DFT results

NaInSe2 in R-3m
functional: LDA
volume per atom: 23.1 Å³ per atom
measured: volume 23.79 Å³/atom (diffraction)

Sr2CuO2Cl2 in I4/mmm
functional: r2SCAN
density of states within about 0.2 eV of the Fermi energy: 0.120 states/eV per atom

Mg₂CdZnTe₄ in I4̄2m, no. 121
functional: PBEsol
directional harmonic mean hole mass ⟨1/m_h*⟩⁻¹: 0.310 m₀
E − E(P4̄m2 ordering): -4.261 meV atom⁻¹

CoPtAgAl3 in I4/mmm
functional: r2SCAN
mass per unit volume: 8.631 g cm⁻³
mean nearest-neighbor separation: 2.577 angstrom
unit-cell edge length a: 4.156 angstrom
unit-cell parameter c: 19.73 angstrom
average Pt-site bond length (8 nearest neighbors): 2.570 angstrom

CoNi₂CuSn₄ in P3m1, no. 156, applied [0001]–[112̄0] shear of +2.25%
functional: HSE06
calculated E_gap: 0.00 eV

wurtzite zinc telluride in P6₃mc, no. 186, ε_biax = -1.6% in the (101̄0) plane
functional: PBEsol
directional harmonic mean hole mass ⟨1/m_h*⟩⁻¹: 0.237 m₀
strain-induced change in total energy: 4.585 meV atom⁻¹
⟨σ_∥⟩ (tension positive): -1.581 GPa
measured: unstrained ZnTe (phase not stated): hole mass 0.6 m_e (directional geometric average mass)

C₇H₅Br₂NO₂ in P1̄, no. 2, +1% strain applied along the [010] axis
functional: rVV10
calculated E_gap: 2.58 eV

C₄H₉NO₄Se in Pc, no. 7, ε_biax = +0.8% in the (001) plane
functional: rVV10
remark: doubtful
electron effective mass m*: 2.71 m₀